Calculated properties

Crystal & Space group & System & observed & Functional & Remark & Result \\
\hline
ordered RbTa$_{0.5}$Nb$_{0.5}$O$_3$ & Fm$\bar{3}$m, no. 225 & - & - & DFT (PBEsol) & - & compression modulus 194 GPa \\
ordered CdS$_{0.125}$Se$_{0.875}$ & Pm, no. 6 & shear strain of +4.5% between the [100] and [010] directions & - & DFT (LDA) & - & mean nearest-neighbour (NN) spacing 2.579 angstrom; minimum first-shell distance around Cd 2.511 angstrom; longest Cd–X distance (X = first-shell neighbor) 2.620 angstrom \\
ordered Sn$_{0.25}$Si$_{0.75}$ & Fmm2, no. 42 & - & - & GFN1-xTB (tight binding) & - & lowest optical phonon frequency at Γ (imaginary shown as negative) 73.64 cm^-1 \\
ReSSe & P-3m1 & +1% biaxial strain in the (0001) plane & unstrained ReSSe (alloy, P-1): optical gap 1.39 eV (exciton peak in optical absorption) & DFT (PBE) & - & computed energy band gap 0.00 eV \\
CsPbI$_2$Br perovskite & P4/mmm, no. 123 & - & - & HSE06@PBE & - & computed lowest direct bandgap 1.940 eV \\
Ga$_3$PAs$_2$ & P3m1, no. 156 & - & - & GFN1-xTB (tight binding) & - & average volume per atom 23.5 Å3/atom \\
Al$_3$B$_5$N$_8$ & P3m1, no. 156 & - & - & PBE+D4 & doubtful: it includes the strain energy of another functional's geometry & formation energy from the elements -0.61 eV/atom \\
ordered W$_{0.125}$Mo$_{0.875}$N & P3m1, no. 156 & -0.5% equibiaxial strain in (0001) & - & DFT (r2SCAN) & - & DOS within ~0.4 eV of E$_F$ 0.362 states/eV per atom; strain energy per atom 1.021 meV/atom; mean in-plane stress σ$_∥$ (positive = tensile) -3.161 GPa \\
GeSSe & P3m1, no. 156 & - & - & PBE+D3(BJ) & - & formation energy from the elements -0.25 eV/atom \\
hafnium orthosilicate & Cmmm, no. 65 & keeping the TiSiO$_4$ lattice & unstrained HfSiO4 (amorphous): band gap 6.0 eV & hybrid DFT (HSE06) & - & computed energy band gap 3.35 eV \\
rock-salt caesium fluoride & - & - & - & GW (G₀W₀@PBE) & - & computed lowest direct bandgap 8.379 eV \\
Li$_4$AgInSn$_2$ & R$\bar{3}$m, no. 166 & uniaxial [11$\bar{2}$0] strain of +1.5% & - & DFT (PBE) & - & cell length a 4.715 angstrom; lattice parameter c 23.14 angstrom; density ρ 5.398 g/cm^3; mean nearest-neighbour (NN) spacing 2.829 angstrom; minimum first-shell distance around Ag 2.833 angstrom; longest Ag–X distance (X = first-shell neighbor) 2.891 angstrom \\
ordered Ga$_{0.5}$Al$_{0.5}$N & P3m1, no. 156 & uniaxial [0001] strain of +1% & - & CHGNet 0.3.0 (machine-learned potential) & - & average volume per atom 11.2 Å3/atom \\
SnPb$_2$S$_3$ & I4/mmm, no. 139 & +1.5% [001] uniaxial strain, lateral dimensions fixed & - & DFT (PBE) & - & mean nearest-neighbour (NN) spacing 2.969 angstrom; minimum first-shell distance around S 2.957 angstrom; longest S–X distance (X = first-shell neighbor) 3.114 angstrom \\
Heusler TiCo2Sn & Fm-3m & - & ordered moment 1.03 μB (for Co, Moment per Co) & DFT (PBE) & - & mean magnitude of the group velocity on the Fermi surface 3.309 10⁵ m/s; highest spin magnetic moment among all atomic sites 1.042 μ_B \\
NbWCo$_4$ & F$\bar{4}$3m, no. 216 & +3% [001] uniaxial strain, lateral dimensions fixed & - & MACE-MPA-0 (machine-learned potential) & - & strain energy per atom 10.99 meV/atom; tension-positive uniaxial stress 9.090 GPa \\
MnCrAl$_2$ & Fm$\bar{3}$m, no. 225 & - & - & MACE-MPA-0 (machine-learned potential) & without LO-TO splitting & top zone-centre optical mode 281 cm^-1 \\
zinc germanium dinitride & R3m, no. 160 & keeping the ZnSiN$_2$ lattice & unstrained ZnGeN2 (Pna21): highest zone-centre phonon 785.9 cm⁻¹ (single crystal, polarized micro-Raman) & DFT (PBE) & without LO-TO splitting & top zone-centre optical mode 829 cm^-1 \\
α-germanium monoselenide & - & uniaxial [001] strain of -4.5% & unstrained GeSe (orthorhombic, Pnma): band gap 1.16 eV & MS2 & - & computed energy band gap 0.54 eV \\
MnFe3 & P4/mmm & +1% biaxial strain in the (110) plane & - & SevenNet-l3i5 (machine-learned potential) & doubtful: it relaxed to a cell whose proportions differ from the given one's by over 8% & average volume per atom 11.2 Å3/atom \\
NiVS$_4$ & P$\bar{6}$m2, no. 187 & - & - & PBE+D3(BJ) & - & average volume per atom 16.2 Å3/atom \\
ordered In$_{0.5}$Ga$_{0.5}$AlO$_3$ & R3, no. 146 & +2% equibiaxial strain in (0001) & - & HSE06@PBE & - & computed energy band gap 4.22 eV \\
sodium hydrogen fluoride & R$\bar{3}$m, no. 166 & - & formation enthalpy -906 kJ/mol, or -2.35 eV/atom (298 K) & PBE+D4 & - & formation energy from the elements -2.29 eV/atom \\
ordered Sn$_{0.375}$Si$_{0.125}$Ge$_{0.5}$ & R3, no. 146 & - & - & DFT (r2SCAN) & - & DOS within ~0.2 eV of E$_F$ 0.286 states/eV per atom \\
GeTeO4 & Cmmm & on the lattice of SnTeO4 & - & DFT (PBEsol) & - & mean nearest-neighbour (NN) spacing 2.047 angstrom; mean bond length between the Ge site and its 6 nearest neighbours 2.031 angstrom \\
ordered Ba$_{0.5}$Sr$_{0.5}$TiO$_3$ & Pmm2, no. 25 & - & Ba0.5Sr0.5TiO3 (alloy, Pm-3m): smallest direct gap 3.96 eV (film, optical transmittance) & DFT (LDA) & - & computed lowest direct bandgap 2.016 eV \\
InScO$_3$ & R32, no. 155 & - & - & DFT (PBE) & doubtful & directionally averaged hole effective mass (harmonic mean) 1.473 mₑ \\
strontium zirconium oxide & Pm$\bar{3}$m, no. 221 & keeping the SrTiO$_3$ lattice & - & hybrid DFT (HSE06) & - & computed energy band gap 5.29 eV \\
W$_3$CrO$_{12}$ & R$\bar{3}$, no. 148 & - & - & DFT (PBE) & - & density ρ 6.389 g/cm^3; mean nearest-neighbour (NN) spacing 1.876 angstrom; cell length a 10.54 angstrom; lattice parameter c 6.445 angstrom; mean bond length between the Cr site and its 6 nearest neighbours 1.844 angstrom \\
PtOS & P3m1, no. 156 & - & - & rev-vdW-DF2 & - & formation energy from the elements -0.50 eV/atom \\
WTiO$_4$ & Pmn2$_1$, no. 31 & external pressure of 8 GPa & - & MACE-MPA-0 (machine-learned potential) & doubtful: it relaxed to a cell whose proportions differ from the given one's by over 8% & average volume per atom 11.1 Å3/atom \\
Sc$_2$AlN$_3$ & C2/m, no. 12 & - & - & DFT (PBE) & - & mean bond length between the Al site and its 6 nearest neighbours 2.134 angstrom \\